HSE06 predicts that the scandium molybdenum oxide Sc₂MoO₆ [I4̄2m] has a calculated band gap of 4.50 eV.
MS2 gives 1T-TiSe₂ (-0.75% uniaxial strain along [1-100]) a calculated band gap of 0.00 eV. As measured, unstrained TiSe2 (1T, normal state (1x1x1), P-3m1) has a band gap of 0.08 eV (300 K, ARPES).
HSE06 gives Hf2 Nb1 S5 Te1 [P3m1] a calculated band gap of 0.00 eV.
HSE06 predicts that the gold sulfide AuS [P2₁/c] has a calculated band gap of 0.90 eV.
r2SCAN gives the vanadium nickel silicide VNi₆Si [P4/mmm] (-1.6% uniaxial strain along [100]) a calculated band gap of 0.00 eV.
PBEsol predicts that CoRu2Ag [P4/mmm] has a calculated band gap of 0.00 eV.
PBEsol+SOC gives the Ti-Fe-Al compound TiFe₃Al₂ [P4/mmm] (-3.6% biaxial strain in the (001) plane, other dimensions held) a calculated band gap of 0.00 eV.
r2SCAN+rVV10 predicts that Au2 Co2 O6 Te1 [C2/m] (on the lattice of Ag2Co2TeO6) has a calculated band gap of 0.39 eV.
LDA predicts that the tungsten oxide WO₃ [P4̄2₁m] (-2.4% uniaxial strain along [001]) (remark: doubtful: the cell's symmetry or starting geometry may have kept it from a lower structure) has a calculated band gap of 1.35 eV. In the lab, unstrained WO3 (P21/c) shows a band gap of 2.8 eV (approximate).
MS2 predicts that the iridium boride IrB [Cmcm] has a calculated band gap of 0.00 eV.
HSE06 gives B4 N2 P1 Sb1 [Cm] (-1% biaxial strain in the (100) plane) a calculated band gap of 0.00 eV.
TASK predicts that Zr4TiMg5 [P4/mmm] (-1% biaxial strain in the (001) plane) has a calculated band gap of 0.00 eV.